Computed values

Calculations on tetragonal Cs2ZrClBr5 in I4mm, no. 107 with DFT-PBEsol (remark: doubtful) yield a me* of 1.45 m₀.

With HSE06+D3, we obtain for monoclinic C2H6Zn in P2_1/c, no. 14 a theoretical density of 1.762 g/cm^3, a nearest-neighbor distance averaged over all atoms of 1.187 Å, a lattice parameter b of 7.167 Å, a β angle of the conventional unit cell of 121.1 degrees and an average Zn-site bond length (2 nearest neighbors) of 1.938 Å.

Calculations on tetragonal VPd2Au in P4/mmm, no. 123 with SCAN (remark: doubtful: it includes the strain energy of another functional's geometry) yield a formation energy of -0.26 eV per atom.

With r2SCAN+rVV10+SOC, we obtain for monoclinic Ba2FeCu3Ga10 in Cm, no. 8 (at 5 GPa) a computed electronic band gap of 0.00 eV.

With DFT-PBEsol, we obtain for tetragonal VMnPd6 in P4/mmm, no. 123 a c13 of 169.8 GPa, a c33 of 275.4 GPa, a c44 of 127.6 GPa, a largest atomic spin magnetic moment of 3.958 Bohr magnetons, a VRH Poisson's ratio of 0.311 and a longitudinal acoustic velocity (polycrystalline average) of 5.389 km/s.

With DFT-r2SCAN, we obtain for rhombohedral K4PtP2 in R-3m, no. 166 a volume of 33.7 Å^3/atom.

Calculations on ZrMnPd6 in P4/mmm with MACE-MPA-0 (machine-learned potential) yield a softest optical mode frequency at q = 0 (negative if unstable) of 80.97 cm^-1.

Calculations on cubic Cr7Si in Pm-3, no. 200 with DFT-HSE06 yield a volume of 11.1 Å^3/atom.

With rVV10, we obtain for monoclinic C7H3F2As in P2_1/m, no. 11 a softest optical mode frequency at q = 0 (negative if unstable) of 26.89 cm^-1.

With r2SCAN+D3(BJ), we obtain for C16H4F10N4 in P-1 (at 4 GPa) a volume of 9.1 Å^3/atom. Measurements on C16H4F10N4 (P-1) at ambient pressure find a volume of 10.82 Å³/atom (100 K, diffraction).

With DFT-r2SCAN, we obtain for tetragonal Sc5Co4Sb in P4/mmm, no. 123 (no spin) a volume of 16.6 Å^3/atom.

Calculations on CaGe4O9 in C2 with DFT-r2SCAN yield a formation energy of -2.09 eV per atom.